Simulation summary

DFT-r2SCAN run on Sc2Mg2Tc [I4/mmm, no. 139] finished: cell volume per atom = 20.9 Å3/atom
r2SCAN+rVV10 run on HgSnBrCl [Pm] finished: cell volume per atom = 30.7 Å3/atom
DFT-r2SCAN run on L21 Ni2TiGa finished: cell volume per atom = 12.4 Å3/atom [lab value: volume = 12.71 Å³/atom (diffraction)]
DFT-r2SCAN run on CoIr2Ga4 [R-3m, no. 166] finished: cell volume per atom = 14.7 Å3/atom
DFT-r2SCAN run on LaRh2B2 [Fddd, no. 70] finished: cell volume per atom = 15.1 Å3/atom
r2SCAN+U run on RaCo2(PO4)2 [R-3, no. 148] finished: cell volume per atom = 12.7 Å3/atom
DFT-r2SCAN run on ScNi2Al3 [P6/mmm] finished: cell volume per atom = 14.8 Å3/atom
DFT-r2SCAN run on Sc4MgCu2Au [R-3m, no. 166] finished: cell volume per atom = 19.0 Å3/atom